Simulation summary

HSE12s run on CoPtFeMn [Imm2], uniaxially strained by -1.2% along [100] (remark: doubtful: it relaxed to a cell whose proportions differ from the given one's by over 8%) finished: net moment = 0.00 μB per atom
PBEsol run on Cd8NbTi [P4/m] (remark: doubtful) finished: net moment = 0.26 μB per atom
r²SCAN run on TlRuCrO6 [P312] finished: net moment = 0.54 μB per atom
r2SCAN+SOC run on NpAsTe [P4/nmm], uniaxially strained by +2% along [001] finished: net moment = 1.15 μB per atom
LDA run on MnCO3 [P2/c], spins parallel finished: net moment = 1.00 μB per atom
HSE06 run on Fe2SrBa3Se9 [P3m1] (remark: not the ground state) finished: net moment = 0.01 μB per atom
vdW-DF-C09 run on Mn2GeI6 [P-31m] finished: net moment = 1.11 μB per atom
LDA run on Cu2Ni5Cr [I4/mmm] finished: net moment = 0.16 μB per atom
PBEsol run on ZnCoBa2O2S2 [P3m1] finished: net moment = 0.38 μB per atom
PBEsol run on RuRb2F6 [P-3m1], at the lattice parameters of Cs2RuF6 finished: net moment = 0.22 μB per atom
HSE06 run on Mn2Fe2Pt3 [Imm2] finished: net moment = 2.03 μB per atom
HSE06 run on Sn4Ni4Ru3FeMn4 [P-43m] finished: net moment = 1.30 μB per atom
PBEsol+SOC run on FeMn4Ta5 [P4/mmm], at 16 GPa finished: net moment = 0.06 μB per atom
N12 run on Al5Ni2RuCo2 [P4mm], -4.5% strain along the [001] axis, no transverse cell relaxation finished: net moment = 0.02 μB per atom
PBEsol+SOC run on V2MnBaK2O8 [P-3m1] finished: net moment = 0.36 μB per atom
PBEsol run on Sc2Fe3Ir [R-3m], spins 120° order finished: net moment = 0.00 μB per atom
WC run on NiCoFe14 [I4/mmm] finished: net moment = 2.15 μB per atom
HSE06 run on Zn3Cr3O8 [R-3m], ferromagnetic alignment finished: net moment = 0.57 μB per atom
MS0 run on InRhU [P-62m], under biaxial strain of +1.5% in the (0001) plane finished: net moment = 0.61 μB per atom
HISS run on VTeS [P2/m], AFM, alternating (010) planes finished: net moment = 0.15 μB per atom
vdW-DF-cx run on SnIrCoMg [F-43m], under biaxial strain of +3% in the (110) plane, other dimensions fixed finished: net moment = 0.09 μB per atom
r²SCAN run on Fe5Co [Amm2], +2.4% strain along the [100] axis, no transverse cell relaxation finished: net moment = 2.43 μB per atom
PBEsol+U+SOC run on plutonium(III) oxysulfide [P-3m1], +2.4% strain along the [0001] axis, no transverse cell relaxation finished: net moment = 1.88 μB per atom
optB86b-vdW run on MnAg2I6 [Fm-3m] finished: net moment = 0.35 μB per atom
HSE06 run on CrRbS2O8 [P-3], at the lattice parameters of KCrS2O8 finished: net moment = 0.25 μB per atom [observed: unstrained CrRbS2O8 (P-3): saturation moment per atom 0.25 μB (powder, 1.8 K, magnetisation against field)]
PBEsol run on InAu2Fe [Pmmm], uniaxially strained by +1.5% along [100] finished: net moment = 0.00 μB per atom
HSEsol run on Ti4CoNi8Al3 [P4/mmm], at 8 GPa finished: net moment = 0.48 μB per atom
HSE06 run on copper molybdate [Cmcm], uniaxially strained by +0.8% along [100] finished: net moment = 0.17 μB per atom
PBEsol run on PdFe4Mn5 [P4/mmm] finished: net moment = 1.68 μB per atom
LDA run on epsilon-triiron nitride finished: net moment = 1.30 μB per atom [observed: saturation moment per atom 1.51 μB (average per Fe atom)]
HSE12s run on La2Ru3CoZn4 [P-4m2] (remark: doubtful) finished: net moment = 0.22 μB per atom
PBEsol+SOC run on Pd4RuTa [F-43m] finished: net moment = 0.15 μB per atom